With PBE0, we obtain for a neutral Sc-site vacancy in Al3Sc2YN6 (space group P-3m1, #164) (48-atom supercell) (remark: doubtful: the moment doesn't fit the electron count, so bands are partly filled on this k-mesh) a computed max. energy gap near EF of 0.490 eV, a computed gap between the highest occupied and lowest unoccupied levels of 0.000 eV, a total spin moment ms of the cell of 1.5 Bohr magnetons and a max. atomic spin moment ms of 0.300 Bohr magnetons.
When Bi4Si3O12 (I-43d) is measured, the optical gap is 4.35 eV (single crystal, transmission cut-off wavelength). Calculations on bismuth orthosilicate (Bi4Si3O12) (space group I-43d, #220) with GAM yield a computed max. energy gap near EF of 4.160 eV and a computed gap between the highest occupied and lowest unoccupied levels of 4.160 eV.
With r2SCAN+rVV10, we obtain for SnPb5S3Se3 (space group P3m1, #156) a computed max. energy gap near EF of 0.348 eV and a computed gap between the highest occupied and lowest unoccupied levels of 0.348 eV.
Experimentally, undoped V2O5 (Pmmn) has a band gap of 2.34 eV. Calculations on Ru substituting for V in α-V2O5 (space group Pmmn) (1 in 8) with DD-RSH-CAM (remark: doubtful) yield a computed max. energy gap near EF of 3.385 eV.
In the lab, BaMoO4 (I41/a) shows an optical gap of 4.43 eV (at an unstated temperature, by optical absorption, on a single crystal). With AM05, we obtain for scheelite-type BaMoO4 (space group I41/a) a computed max. energy gap near EF of 3.972 eV and a computed gap between the highest occupied and lowest unoccupied levels of 3.972 eV.
With HISS, we obtain for a neutral S-site vacancy (site 1 of 2) in a sheet of ZrS2Br2 (30-atom supercell) a computed max. energy gap near EF of 2.945 eV and a computed gap between the highest occupied and lowest unoccupied levels of 2.945 eV.
With vdW-DF2, we obtain for Sn2HfBa3O9 (space group P-3m1, #164) a computed max. energy gap near EF of 2.712 eV and a computed gap between the highest occupied and lowest unoccupied levels of 2.712 eV.
Experiment gives undoped Ba3V2O8 (rhombohedral, R-3m) an optical gap of 4.0 eV (fundamental absorption boundary, optical absorption). Calculations on Sr substituting for Ba (10-fold site) in Ba3V2O8 (space group R-3m) (16.7% Sr) with rVV10 yield a computed max. energy gap near EF of 3.832 eV and a computed gap between the highest occupied and lowest unoccupied levels of 3.832 eV.